ordered Sn0.25Si0.75(11-20) surface [P3m1, No. 156], 8.1 Å film, hydrogen-capped / PBE / ionization potential 4.8 eV
CaKCO3F(11-20) surface [P-6m2, No. 187], 12.7 Å film / PBEsol / ionization potential 5.8 eV
cadmium telluride, (10-10) thin film, about 12 Å thick / PBEsol / ionization potential 5.4 eV
alpha-germanium selenide [Pnma, No. 62], 2D sheet, 2 layers / rev-vdW-DF2 / ionization potential 4.7 eV [experiment: GeSe (orthorhombic layered, Pnma): ionisation energy 5.48 eV (XPS)]
tin monosulfide(010) surface [Pnma, No. 62], 4.0 Å film / PBE0@PBE / ionization potential 5.9 eV [experiment: SnS (Pnma): ionisation energy 4.71 eV (single crystal, 300 K, XPS)]
Mg2H2O3 [P-3m1, No. 164], 2D sheet, 2 layers / PBEsol+D3 / ionization potential 3.8 eV
zirconia(100) surface [P4_2/nmc, No. 137], 3.6 Å film / HSE06@PBE / ionization potential 7.3 eV
Sn3PbO8(010) surface [Cmmm, No. 65], 10.4 Å film / r2SCAN+rVV10 / ionization potential 7.5 eV
Bi2Sb2TeSe5, 2D sheet / revPBE+D3(BJ) / ionization potential 5.6 eV
indium(I) iodide, (001) thin film, about 12 Å thick, with Tl for the outermost In / HSEsol / ionization potential 5.4 eV
alumina(11-20) surface [R-3, No. 148], 9.6 Å film / PBE0@PBE / ionization potential 9.1 eV
Sc2CSe(11-20) surface [R-3m, No. 166], 3.5 Å film / PBE / ionization potential 4.2 eV
ZrSe3, sheet / PBEsol / ionization potential 5.2 eV
tetragonal strontium titanate(100) surface [I4/mcm, No. 140], 10.9 Å film / PBE / ionization potential 6.4 eV [experiment: SrTiO3 (cubic perovskite, Pm-3m): ionisation energy 7.5 eV ((001) face, photoelectron spectroscopy)]
rhombohedral tungsten disulfide, 2D sheet, 2 layers / r2SCAN+D3(BJ) (remark: doubtful) / ionization potential 5.4 eV [experiment: WS2 (R3m): ionisation energy 5.74 eV (film, 1 layer)]
TiSiO4 [Cmmm], (010) surface, 12.5 Å film / PBE+U / ionization potential 7.5 eV
2H-tungsten ditelluride, 2D sheet, 2 layers / PBE+rVV10L / ionization potential 4.7 eV
As2Sb2SeS5, sheet / PBEsol+D3(BJ) (remark: doubtful) / ionization potential 5.0 eV
cotunnite-type barium chloride(001) surface, 9.4 Å film / HSE06@PBE / ionization potential 7.8 eV
silver carbonate(001) surface [P2_1/m, No. 11], 9.8 Å film / PBEsol / ionization potential 6.2 eV
3R-gallium selenide, 2D sheet, 4 layers / PBE+D3(BJ) (remark: doubtful) / ionization potential 5.2 eV [experiment: GaSe (P-6m2): ionisation energy 5.4 eV (ultraviolet photoemission in ultrahigh vacuum)]
zinc disulfide(001) surface [Pa-3, No. 205], 12.0 Å film / HSE06@PBE / ionization potential 5.8 eV
SnHfSr2O6(100) surface [I4/m, No. 87], 5.6 Å film / LDA / ionization potential 5.7 eV
Ga3ScC3(11-20) surface [P-6m2, No. 187], 8.6 Å film / LDA / ionization potential 4.1 eV